First-principles data

[DFT (r2SCAN)] BSnTi3 (space group P63/mmc): shear modulus = 89.1 GPa, Young's modulus = 217 GPa, Poisson ratio = 0.22, density = 5.83 g/cm³, hydrostatic bulk modulus = 128 GPa, universal anisotropy index = 0.02
[DFT (r2SCAN)] K4U5O15(TeO3)2 (space group P-1): shear modulus = 26.0 GPa, Young's modulus = 62.8 GPa, Poisson ratio = 0.21, density = 5.87 g/cm³, hydrostatic bulk modulus = 27.9 GPa, universal anisotropy index = 2.1
[r2SCAN+rVV10] Sb2S3 (space group C2/m): shear modulus = 7.5 GPa, Young's modulus = 19.2 GPa, Poisson ratio = 0.28, density = 3.90 g/cm³, hydrostatic bulk modulus = 6.6 GPa, universal anisotropy index = 17 [lab value: Sb2S3 (Pnma): bulk modulus 27.2 GPa (300 K, synchrotron powder XRD); Sb2S3 (black, Pnma): density 4.6 g/cm³ (298 K)]
[r2SCAN+rVV10] PbRb2Se4Th (space group P2/m): shear modulus = 20.3 GPa, Young's modulus = 51.4 GPa, Poisson ratio = 0.26, density = 5.83 g/cm³, hydrostatic bulk modulus = 36.2 GPa, universal anisotropy index = 0.92
[r2SCAN+U] Ca3Mn2O7 (space group I4/mmm): shear modulus = 106 GPa, Young's modulus = 263 GPa, Poisson ratio = 0.24, density = 4.29 g/cm³, hydrostatic bulk modulus = 171 GPa, universal anisotropy index = 0.04
[DFT (r2SCAN)] Al3ScSi2Y (space group Cm): shear modulus = 72.6 GPa, Young's modulus = 174 GPa, Poisson ratio = 0.20, density = 3.57 g/cm³, hydrostatic bulk modulus = 96.0 GPa, universal anisotropy index = 0.15
[DFT (r2SCAN)] Zn3V2O8 (space group Cmce): shear modulus = 52.3 GPa, Young's modulus = 138 GPa, Poisson ratio = 0.32, density = 4.91 g/cm³, hydrostatic bulk modulus = 130 GPa, universal anisotropy index = 0.34 [lab value: density 5000 kg/m³, bulk modulus 115 GPa (powder, high-pressure XRD to 15 GPa)]
[r2SCAN+rVV10] AsCdInS (space group R3m): shear modulus = 22.8 GPa, Young's modulus = 60.7 GPa, Poisson ratio = 0.33, density = 5.20 g/cm³, hydrostatic bulk modulus = 60.7 GPa, universal anisotropy index = 0.98
[DFT (r2SCAN)] thiospinel Cr4CuFeS8: shear modulus = 46.1 GPa, Young's modulus = 119 GPa, Poisson ratio = 0.29, density = 3.99 g/cm³, hydrostatic bulk modulus = 94.9 GPa, universal anisotropy index = 0.05
[DFT (r2SCAN)] Ba2Ga3Rh (space group P63/mmc): shear modulus = 24.0 GPa, Young's modulus = 60.7 GPa, Poisson ratio = 0.26, density = 6.62 g/cm³, hydrostatic bulk modulus = 37.9 GPa, universal anisotropy index = 1.1
[DFT (r2SCAN)] Co2Sc3 (space group C2/m): shear modulus = 29.1 GPa, Young's modulus = 76.8 GPa, Poisson ratio = 0.32, density = 4.64 g/cm³, hydrostatic bulk modulus = 70.7 GPa, universal anisotropy index = 0.29
[DFT (r2SCAN)] BaCuMgSn2 (space group I-4m2): shear modulus = 28.7 GPa, Young's modulus = 71.9 GPa, Poisson ratio = 0.25, density = 5.80 g/cm³, hydrostatic bulk modulus = 48.5 GPa, universal anisotropy index = 0.04
[DFT (r2SCAN)] Ca2Ni12Si7 (space group P-6): shear modulus = 47.3 GPa, Young's modulus = 129 GPa, Poisson ratio = 0.37, density = 6.15 g/cm³, hydrostatic bulk modulus = 162 GPa, universal anisotropy index = 0.77
[DFT (r2SCAN)] MnFeB2 (space group Amm2): shear modulus = 188 GPa, Young's modulus = 446 GPa, Poisson ratio = 0.19, density = 6.62 g/cm³, hydrostatic bulk modulus = 238 GPa, universal anisotropy index = 0.13
[DFT (r2SCAN)] DyGe2Pt2 (space group P4/nmm): shear modulus = 18.5 GPa, Young's modulus = 53.2 GPa, Poisson ratio = 0.44, density = 12.6 g/cm³, hydrostatic bulk modulus = 143 GPa, universal anisotropy index = 5.4
[r2SCAN+rVV10] As2PtSr2 (space group C2/m): shear modulus = 33.2 GPa, Young's modulus = 84.3 GPa, Poisson ratio = 0.27, density = 6.78 g/cm³, hydrostatic bulk modulus = 60.5 GPa, universal anisotropy index = 0.31
[DFT (r2SCAN)] Nd2(SO4)3 (space group C2/c): shear modulus = 32.6 GPa, Young's modulus = 83.3 GPa, Poisson ratio = 0.28, density = 4.00 g/cm³, hydrostatic bulk modulus = 61.0 GPa, universal anisotropy index = 0.93 [lab value: density 4.07 g/cm³ (monoclinic, single crystal, X-ray density, X-ray diffraction)]
[DFT (r2SCAN)] AgMg14Sn (space group P4/mmm): shear modulus = 19.5 GPa, Young's modulus = 50.8 GPa, Poisson ratio = 0.30, density = 2.68 g/cm³, hydrostatic bulk modulus = 43.4 GPa, universal anisotropy index = 1.1
[DFT (r2SCAN)] Ag2ZnGa (space group Imm2): shear modulus = 36.7 GPa, Young's modulus = 97.8 GPa, Poisson ratio = 0.33, density = 8.97 g/cm³, hydrostatic bulk modulus = 96.0 GPa, universal anisotropy index = 0.08
[DFT (r2SCAN)] Ga10O20PtSr3 (space group C2/m): shear modulus = 51.1 GPa, Young's modulus = 132 GPa, Poisson ratio = 0.29, density = 5.55 g/cm³, hydrostatic bulk modulus = 104 GPa, universal anisotropy index = 0.43
[DFT (r2SCAN)] BaCdO2 (space group Pnma): shear modulus = 40.2 GPa, Young's modulus = 105 GPa, Poisson ratio = 0.31, density = 6.91 g/cm³, hydrostatic bulk modulus = 93.3 GPa, universal anisotropy index = 0.12
[r2SCAN+rVV10] BiHfSe (space group P3m1): shear modulus = 20.3 GPa, Young's modulus = 50.6 GPa, Poisson ratio = 0.25, density = 9.61 g/cm³, hydrostatic bulk modulus = 31.1 GPa, universal anisotropy index = 1.7
[DFT (r2SCAN)] Rh5V4W (space group Pmmm): shear modulus = 105 GPa, Young's modulus = 275 GPa, Poisson ratio = 0.31, density = 10.9 g/cm³, hydrostatic bulk modulus = 242 GPa, universal anisotropy index = 1.5
[DFT (r2SCAN)] Rh2Y2Zr (space group Immm): shear modulus = 21.5 GPa, Young's modulus = 60.2 GPa, Poisson ratio = 0.40, density = 7.12 g/cm³, hydrostatic bulk modulus = 98.0 GPa, universal anisotropy index = 5.8
[DFT (r2SCAN)] Bi2CaO9Sr3 (space group P-1): shear modulus = 52.7 GPa, Young's modulus = 137 GPa, Poisson ratio = 0.30, density = 6.44 g/cm³, hydrostatic bulk modulus = 111 GPa, universal anisotropy index = 0.27
[DFT (r2SCAN)] FeP6Pd (space group C2/m): shear modulus = 108 GPa, Young's modulus = 261 GPa, Poisson ratio = 0.21, density = 4.68 g/cm³, hydrostatic bulk modulus = 147 GPa, universal anisotropy index = 0.02
[DFT (r2SCAN)] Ca3Ni4B4N3 (space group I4/mmm): shear modulus = 83.6 GPa, Young's modulus = 212 GPa, Poisson ratio = 0.27, density = 4.69 g/cm³, hydrostatic bulk modulus = 152 GPa, universal anisotropy index = 0.52
[DFT (r2SCAN)] AgBa4Pt3 (space group Pmm2): shear modulus = 16.2 GPa, Young's modulus = 43.0 GPa, Poisson ratio = 0.32, density = 8.34 g/cm³, hydrostatic bulk modulus = 40.3 GPa, universal anisotropy index = 0.17
[DFT (r2SCAN)] O6PdSe2 (space group P21/c): shear modulus = 23.9 GPa, Young's modulus = 59.8 GPa, Poisson ratio = 0.25, density = 4.61 g/cm³, hydrostatic bulk modulus = 34.9 GPa, universal anisotropy index = 3.8
[DFT (r2SCAN)] BeSiAsP (space group I212121): shear modulus = 69.8 GPa, Young's modulus = 167 GPa, Poisson ratio = 0.20, density = 3.34 g/cm³, hydrostatic bulk modulus = 91.4 GPa, universal anisotropy index = 0.28
[r2SCAN+U] La2MgCrO6 (space group P-1): shear modulus = 74.4 GPa, Young's modulus = 194 GPa, Poisson ratio = 0.30, density = 6.35 g/cm³, hydrostatic bulk modulus = 165 GPa, universal anisotropy index = 1.3
[DFT (r2SCAN)] As4HfNi2Pd2Zr2 (space group Pm): shear modulus = 62.3 GPa, Young's modulus = 163 GPa, Poisson ratio = 0.30, density = 8.75 g/cm³, hydrostatic bulk modulus = 138 GPa, universal anisotropy index = 0.12